* BaSrNiAsO6 (F-43m), +3% uniaxial strain along [001]: LAK (remark: doubtful) mean density of states in a window of roughly ±0.2 eV centred on E$_{F}$ 0.173 states/eV per atom
* CrNiAs (P-62m, No. 189), +4.5% shear strain between [11-20] and [1-100]: GGA-PBE mean density of states in a window of roughly ±0.2 eV centred on E$_{F}$ 0.520 states/eV per atom, near-E$_{F}$ spin polarization 46.57 %, maximum local spin moment 2.628 μ_B; vs expt.: unstrained CrNiAs (P-62m): ordered moment = 1.25 μB (powder, for Cr, neutron diffraction)
* Fe$_{5}$Co$_{4}$Ni (P4/mmm, No. 123): GGA-PBEsol mean density of states in a window of roughly ±0.2 eV centred on E$_{F}$ 0.923 states/eV per atom, near-E$_{F}$ spin polarization -66.44 %, maximum local spin moment 2.822 μ_B
* BaSrRu$_{2}$O$_{6}$ (Amm2, No. 38), +3% uniaxial strain along [100]: GGA-PBEsol mean density of states in a window of roughly ±0.2 eV centred on E$_{F}$ 0.677 states/eV per atom, maximum local spin moment 0.000 μ_B